Ga substituting for Sn in rhombohedral K2Sn2O3 (R-3m) (1 in 8) was studied in AM05 (remark: doubtful: the moment doesn't fit the electron count, so bands are partly filled on this k-mesh), where its calculated widest band gap in the vicinity of the Fermi level equals 0.355 eV and its calculated energy of the lowest unoccupied state relative to the highest occupied state equals 0.000 eV.

the (001) B1 ZrC surface (9.3 Å slab) was studied in GGA-PBEsol, where its density of states within about 0.2 eV of the Fermi energy equals 0.186 states/eV per atom.

Experiment gives the (110) surface of GaAs (F-43m) an electron affinity of 4.07 eV (single crystal, (110) face, photoelectric threshold minus gap). Within r²SCAN, the (110) zinc-blende GaAs surface (F$\bar{4}$3m) (10.0 Å slab) is found to have a conduction band minimum below the vacuum level of 4.16 eV.

the (001) B1 AgCl surface (14.0 Å slab) was studied in r²SCAN (remark: doubtful: it includes the strain energy of another functional's geometry), where its surface energy per unit area equals 0.25 J/m^2.

Within GGA-PBE, neutral $\mathrm{Ga_{P}}$ (site 2 of 3) in Ga$_{6}$P$_{3}$As$_{2}$Sb (P3m1) (periodic cell with 36 atoms) (remark: doubtful) is found to have a M$_{tot}$ per cell of 0.422 μB and a maximum spin magnetic moment on a single atom of 0.035 μB.

Within GGA-PBE, neutral $\mathrm{V_{O}}$ (site 4 of 4) in LaYTa$_{2}$O$_{8}$ (lanthanum yttrium tantalum oxide) (C2) (supercell size: 24 atoms, reference: pure elements) (remark: doubtful: it includes the strain energy of another functional's geometry) is found to have a defect formation energy of 6.26 eV.

Within GGA-PBEsol, $\mathrm{Cl_{O}}$ in MgZnO$_{2}$ (magnesium zinc oxide) (R$\bar{3}$m) (in-plane biaxial strain of -3%, (0001) orientation (pseudocubic {111}), 1-in-14 substitution) is found to have a cell length a of 2.917 Å, a c of 15.52 Å, an average nearest-neighbor distance at the 6-coordinate dopant site of 2.354 Å and a relative variation of the volume per atom of 4.151 %.

Within GGA-PBE, the (100) Cu2Sb-type MnAlGe surface (P4/nmm) (5.8 Å slab) is found to have a density of states within about 0.2 eV of the Fermi energy of 0.754 states/eV per atom, a spin polarisation in the vicinity of the Fermi level of -19.72 % and a maximum spin magnetic moment on a single atom of 2.424 μB.

Within GGA-PBEsol, the (010) surface of Cu$_{2}$InAlO$_{4}$ (copper indium aluminum oxide) (C2/m) (6.1 Å slab) is found to have a conduction band minimum below the vacuum level of 4.26 eV.

Within GGA-PBE, neutral $\mathrm{V_{Al}}$ (6-fold site) in andalusite (Al$_{2}$SiO$_{5}$) (supercell size: 32 atoms, reference: pure elements) is found to have a defect formation energy of 11.91 eV.

In substituting for Al (site 2 of 3) in WAl5 (P6322) (1 in 30) was studied in revTPSS (remark: doubtful: it includes the strain energy of another functional's geometry), where its substitution energy equals 1.15 eV.

Within PW91, the (001) pseudobrookite-type MgTi$_{2}$O$_{5}$ surface (10.0 Å slab) (remark: doubtful: it includes the strain energy of another functional's geometry) is found to have a surface energy per unit area of 1.08 J/m^2.

the (110) monoclinic Nb$_{6}$C$_{5}$ surface (C2/m) (13.6 Å slab) was studied in GGA-PBE, where its electron work function equals 3.34 eV.

$\mathrm{Cd_{Li}}$ in antifluorite Li$_{2}$S (Fm$\bar{3}$m) (1 out of 32) was studied in rSCAN, where its calculated widest band gap in the vicinity of the Fermi level equals 3.070 eV and its calculated energy of the lowest unoccupied state relative to the highest occupied state equals 0.487 eV.

Within vdW-DF-cx, RbK2AgCr2O8 (P-3m1) is found to have a mean atomic volume of 16.4 Å³ per atom.

Within LDA, the (010) Ga$_{3}$AlP$_{3}$As surface (Cm) (5.9 Å slab) is found to have a calculated minimum direct energy gap of 0.537 eV.

Within GGA-PBEsol, Ga substituting for Zn in Cs3ZnBr5 (I4/mcm) (1 in 4) is found to have a M$_{tot}$ per cell of 1.001 μB and a maximum spin magnetic moment on a single atom of 0.316 μB.

Within vdW-DF-C09, the (110) surface of Mn2PdNi (P4/mmm) (8.1 Å film) is found to have a density of states within about 0.2 eV of the Fermi energy of 0.552 states/eV per atom, a spin polarisation in the vicinity of the Fermi level of -22.17 % and a maximum spin magnetic moment on a single atom of 3.923 μB.

The (110) surface of MnNi2Al (Fm-3m) (8.1 Å film) was studied in GGA-PBEsol, where its average nearest-neighbor distance equals 2.426 Å, its film thickness (nucleus to nucleus) equals 6.185 Å and its minimum atomic pair distance r$_{min}$ equals 2.368 Å.

the (100) intermetallic Ag$_{2}$NiSn surface (Pmn2$_{1}$) (9.1 Å slab) was studied in GGA-PBEsol, where its electron work function equals 4.60 eV.

As measured, MgGeO3 (R-3) has a volume of 9.67 Å³/atom (diffraction). Within SevenNet-l3i5 (machine-learned potential), MgGeO$_{3}$ ilmenite is found to have a mean atomic volume of 10.1 Å³ per atom.

In the lab, Ag2O (Pn-3m) shows a volume of 17.98 Å³/atom (diffraction). Within PBE+D3(BJ), cuprite-type Ag$_{2}$O is found to have a mean atomic volume of 18.2 Å³ per atom.

Within r²SCAN, $\mathrm{S_{P}}$ (4-fold site) in InBP$_{2}$ (R3m) (1 out of 14) is found to have a substitution energy of -0.25 eV.

TaWMoP$_{3}$ (tantalum tungsten molybdenum phosphide) (Amm2) was studied in GGA-PBEsol, where its density of states within about 0.4 eV of the Fermi energy equals 0.403 states/eV per atom.